Computed values

[rVV10] W₂TiS₅Te (space group Cm, no. 8): V/N = 20.6 Å^3/atom
[OFR2] W (space group Im-3m): V/N = 15.8 Å^3/atom; vs expt.: volume = 15.85 Å³/atom (298 K, diffraction)
[r²SCAN+SOC] TaCu₂ (space group I4/mmm, no. 139): V/N = 13.7 Å^3/atom
[sX-LDA] ordered Ba₀.₅Sr₀.₅WO₄ (space group I-4, no. 82): V/N = 14.8 Å^3/atom
[HSEsol] Cd₃HgZn₂Se₆ (space group Cm, no. 8): V/N = 26.0 Å^3/atom
[MS0] AgZnSH (space group R-3m): V/N = 15.5 Å^3/atom
[PBEsol+D4] RbIBr₂ (space group R-3m, no. 166): V/N = 34.8 Å^3/atom
[HSE06] Ba₂Mn₂FeCoP₄ (space group C222, no. 21), pressurized to 9 GPa: V/N = 16.2 Å^3/atom
[PET-OMAD-S (machine-learned potential)] Ti₂ZnGe₃ (space group Amm2, no. 38), biaxial ε_∥ = +1%, (100) plane: V/N = 15.5 Å^3/atom
[Stillinger-Weber (force field)] ordered Cd₀.₅Hg₀.₅Se₀.₂₅Te₀.₇₅ (space group Pmm2, no. 25): V/N = 32.3 Å^3/atom
[r²SCAN+SOC] Ti4GaSn (space group P-6m2), -3% biaxial strain in the (11-20) plane: V/N = 16.4 Å^3/atom
[r²SCAN+D3(BJ)] ordered In₀.₅Ga₀.₅Se (space group P3m1, no. 156): V/N = 26.9 Å^3/atom
[PBEsol] In3Al3P5N (space group P3m1): V/N = 21.0 Å^3/atom
[HSE06] WInO₄ (space group C2/m, no. 12): V/N = 11.9 Å^3/atom
[SG4] CaZrO₃ (space group R3c, no. 161): V/N = 13.1 Å^3/atom; vs expt.: CaZrO3 (Pm-3m): volume = 12.99 Å³/atom (diffraction)
[AM05] Hf₂FeCoAl₈ (space group I4/mmm, no. 139): V/N = 14.9 Å^3/atom